orthorhombic Fe2Rh5Sn (space group Pbam)
functional: r2SCAN with spin–orbit coupling
orbital moments (spins along a, Fe): 0.065 μB

Pt2RhSb (space group P4/mmm)
functional: r²SCAN
field gradient Vzz (Pt): -21.4 ×10²¹ V/m²
field gradient's asymmetry (Pt): 0.09

BaSnS2 (space group P21/c)
functional: r2SCAN with spin–orbit coupling
undoped conductivity over relaxation time (best conducting, 900 K): 3.6e-05 ×10¹⁸ per Ω m s
undoped conductivity over relaxation time (second, 900 K): 2.1e-05 ×10¹⁸ per Ω m s
undoped conductivity over relaxation time (third, 900 K): 1.8e-05 ×10¹⁸ per Ω m s

monoclinic La3IrBiO (space group P21/m), 193Ir nuclear gamma resonance (NGR) spectrum
functional: r2SCAN+rVV10
quadrupole splitting (Ir): -1.96 mm/s
field gradient Vzz (Ir): -11.7 ×10²¹ V/m²
field gradient's asymmetry (Ir): 0.74

CuAu-ordered CuInS2 (space group P-4m2)
functional: GW (G₀W₀@r2SCAN)
calculated least direct gap: 0.94 eV
calculated band gap with spin-orbit coupling: 0.91 eV
calculated least direct gap with spin-orbit coupling: 0.91 eV
lab value: CuInS2 (chalcopyrite, I-42d): band gap = 1.5 eV (298 K), band gap = 1.53 eV (single crystal, 300 K, spectroscopic ellipsometry)

full-Heusler Ni2TiSn
functional: MS2
volume: 13.8 Å³ per atom
lab value: volume = 14.11 Å³/atom (diffraction)

tetragonal BeZnSi2P4 (space group I-4)
functional: r²SCAN
hole polaron mass: 0.48 m_e

monoclinic La8NiAu2 (space group C2/m)
functional: r²SCAN
quadrupole coupling size (Au): 268 MHz
highest NQR line (Au): 137 MHz

orthorhombic LaMg2NbN4 (space group Pmn21), antisite Nb on the Mg sublattice, under the most favorable growth conditions for the defect
functional: r2SCAN with HSE06 band edges
formation energy with Fermi level at valence band top (charge -3): 13.83 eV

tetragonal FePd5Au4 (space group P4/mmm)
functional: r2SCAN with spin–orbit coupling
orbital moments (spins along c, Fe): 0.059 μB
orbital moments (spins along a, Fe): 0.052 μB

orthorhombic V3Rh3Ir2 (space group Immm)
functional: r2SCAN with spin–orbit coupling
magnetic anisotropy constant: 0.60 MJ/m³
magnetic anisotropy energy: 0.41 meV per magnetic atom
magnetic anisotropy field: 7.5 T
magnetic hardness parameter: 4.33
bound on the energy product: 8 kJ/m³

orthorhombic Ba2OS (space group Pmn21)
functional: r2SCAN+rVV10
rms displacement at 298 K (S, a): 0.105 Å
rms displacement at 298 K (S, b): 0.102 Å
rms displacement at 298 K (S, c): 0.111 Å

MgMn2Pd3 (space group P2/m)
functional: r2SCAN with spin–orbit coupling
orbital moments (spins along [3 0 −2], Mn): 0.009 μB
orbital moments (spins along b, Mn): 0.010 μB

NiPtAu2 (space group P4mm)
functional: r2SCAN with spin–orbit coupling
magnetic anisotropy constant: -0.11 MJ/m³
magnetic anisotropy energy: -0.044 meV per magnetic atom

tetragonal Ca3HfPt4 (space group P4/mmm)
functional: r²SCAN
field gradient Vzz (Hf): 11.3 ×10²¹ V/m²
quadrupole coupling size (Hf): 923 MHz
highest NQR line (Hf): 198 MHz

tetragonal CrBe12 (space group I4/mmm)
functional: r2SCAN with spin–orbit coupling
magnetic anisotropy constant: 0.079 MJ/m³
magnetic anisotropy energy: 0.053 meV per magnetic atom
magnetic anisotropy field: 0.93 T
magnetic hardness parameter: 1.48
bound on the energy product: 9 kJ/m³